GdRh2Si2 (I4/mmm) by optB88-vdW → longitudinal speed of sound 5.63 km/s, transverse speed of sound 3.22 km/s, Debye temperature 415 K
jeppeite (potassium hexatitanate) by hybrid DFT (HSE06) → volume 12.6 Å³/atom; vs measured: volume 12.73 Å³/atom (diffraction)
orthorhombic silicon phosphide by r²SCAN+D3 → energy of formation -0.17 eV/atom; vs measured: formation enthalpy -62 kJ/mol (298 K, relative to white phosphorus)
Cr5B3 (I4/mcm) by r²SCAN-L → spin moment of Cr 0.00 μB
SrFe2As2 (Sr-122) (I4/mmm) by HSEsol → lattice constant a 3.948 Å, lattice constant c 12.780 Å; vs measured: a = 3.92, c = 12.4 Å (tetragonal, 300 K)
mohite (dicopper tin trisulfide) by revPBE+D3 → energy of formation -0.29 eV/atom; vs measured: formation enthalpy -264 kJ/mol (from its formation enthalpy from sulphides)
scheelite-type strontium molybdate (I41/a) by DFT-PBEsol (remark: the highest polar mode's) → TO phonon at Γ 802 cm⁻¹
Sr3Cu2Sc2O5S2 (I4/mmm), on the r2SCAN structure by hybrid DFT (HSE06) → calculated band gap 3.09 eV; vs measured: band gap 3.14 eV (undoped)
hP12-tungsten diboride (P63/mmc) by revPBE+D3 → bulk modulus 343 GPa; vs measured: bulk modulus 349 GPa (powder, ultrasonic)
Sc3CrO6 (R-3) by RPBE → volume 11.9 Å³/atom
cubic perovskite CsCaCl3 (Pm-3m) by BEEF-vdW → lattice constant a 5.524 Å; vs measured: a = 5.399 Å (cubic perovskite, 260 K, neutron powder diffraction)
CoBr2 (P-3m1) by HSEsol (remark: of the electrons alone, at long wavelengths) → refractive index 1.97, birefringence 0.286
smithsonite (ZnCO3) (R-3c) by optB86b-vdW → volume 9.5 Å³/atom; vs measured: volume 9.39 Å³/atom (diffraction)
BaMnO3 (barium manganite) (P63mc) by DFT-PBEsol → energy of formation -2.39 eV/atom
Mo5Ge3 (P63/mcm) by DFT (r2SCAN) → energy of formation 0.01 eV/atom
rock-salt rubidium fluoride by HSE06+D3 → TO phonon at Γ 165 cm⁻¹; vs measured: zone-centre TO phonon 156 cm⁻¹ (infrared reflectivity oscillator fit)
cubic barium titanate, on the r2SCAN structure by RPA (remark: from hcp Ti) → energy of formation -3.36 eV/atom; vs measured: BaTiO3 (P4mm): formation enthalpy -1660 kJ/mol (298 K, Barin's thermochemical tables)
C49 zirconium disilicide by r²SCAN+D3 → elastic constant C33 309 GPa, elastic constant C44 116 GPa, elastic constant C66 121 GPa
LiSrAl3N4 (strontium lithium nitridoaluminate) (P-1) by vdW-DF3-opt2 → lattice constant a 5.845 Å, lattice constant b 7.478 Å, lattice constant c 9.929 Å, cell angle α 83.61 degrees, cell angle β 76.84 degrees, cell angle γ 79.58 degrees
α-gallium nitride by DFT-PBE (remark: without LO-TO splitting) → top optical phonon 657 cm-1; vs measured: highest zone-centre phonon 692 cm⁻¹ (300 K, inelastic x-ray scattering)
UB2 (P6/mmm) by r²SCAN+D4 → energy of formation -0.62 eV/atom; vs measured: formation enthalpy -164.5 kJ/mol (298 K)
P2Se5 (phosphorus pentaselenide) (P21/c) by r²SCAN-L → energy of formation -0.03 eV/atom
zircon-type erbium phosphate by HSE06+D3 → highest phonon at Γ with LO-TO splitting 1225 cm⁻¹
natisite-type Li2TiGeO5, on the r2SCAN structure by DFT-PBEsol (remark: on the structure from r²SCAN) → electronic permittivity 3.75